NiPtGe2 (space group Pmc21), +3.6% biaxial strain parallel to (001), zero out-of-plane strain / GGA-PBE (remark: doubtful) / total energy per atom referenced to zero strain: 31.15 meV atom⁻¹
TaZrMoS6, 2D form / r2SCAN meta-GGA / density of states within about 0.2 eV of the Fermi energy: 0.283 states/eV per atom / spin polarization around the Fermi energy: 11.12 % / max. atomic spin moment ms: 1.827 μ_B
Sr2OCl2 (space group Cmmm) / LAK (remark: doubtful: it includes the strain energy of another functional's geometry) / formation energy from the elements: -2.80 eV/atom
Ru4NbTa2Ti (space group Cmmm), at a pressure of 16 GPa / revPBE / density of states within about 0.2 eV of the Fermi energy: 0.851 states/eV per atom
Al2YN3 (space group Cmc21), under uniaxial strain of -1% in the [010] direction / GGA-PBEsol / lattice parameter a: 10.16 Å / length of lattice vector b: 5.690 Å / lattice parameter c: 5.120 Å / volumetric mass density: 4.147 g/cm^3 / average nearest-neighbour interatomic distance: 1.945 Å / minimum first-shell distance around Y: 2.247 Å
Ti3Ta2Si (space group P63/mmc) / GGA-PBEsol / density of states within about 0.4 eV of the Fermi energy: 1.225 states/eV per atom
TiZrSr2O6 (space group Pmm2) / GGA-PBEsol / cell volume per atom: 13.1 Å³/atom
AuNiSi4 (space group P4/mmm) / GGA-PBEsol / formation energy from the elements: -0.11 eV/atom
NbTiGeSi3 (space group C2), under uniaxial strain of -0.5% in the [100] direction / GGA-PBE (remark: doubtful: it includes the strain energy of another functional's geometry) / total energy per atom referenced to zero strain: 1.925 meV atom⁻¹
AlAuSSe (space group Cc) / GGA-PBE / hole effective mass mh* harmonically averaged over directions: 0.446 m_e
Ca2ZrSnO6 (space group P4/mmm) / AM05 / cell volume per atom: 13.5 Å³/atom
Cs2Cu2TiSe4 (space group P42/mcm), at 2 GPa / GGA-PBEsol / lattice parameter a: 5.697 Å / lattice parameter c: 13.88 Å / volumetric mass density: 5.577 g/cm^3 / average nearest-neighbour interatomic distance: 2.653 Å / minimum first-shell distance around Cs: 3.541 Å / longest Cs–neighbour distance in the first coordination sphere: 4.155 Å; vs observed: Cs2Cu2TiSe4 (P42/mcm) at ambient pressure: a = 5.852 Å (153 K, X-ray diffraction)
Au (space group Fm-3m), +1.6% biaxial strain in the (001) plane / GGA-PBE / calculated bandgap energy: 0.00 eV; vs observed: unstrained Au (Fm-3m): band gap 0 eV (a metal, no gap)
Ge3Sn (space group P-4m2) / r2SCAN meta-GGA / formation energy from the elements: 0.05 eV/atom
Nb2GeAs (space group P63/mmc) / GGA-PBEsol / cell volume per atom: 17.7 Å³/atom
zinc-blende GaP (space group F-43m) / HSE06 hybrid DFT / calculated minimum direct band gap: 2.351 eV; vs observed: smallest direct gap 2.78 eV (E0 end point of the alloy series)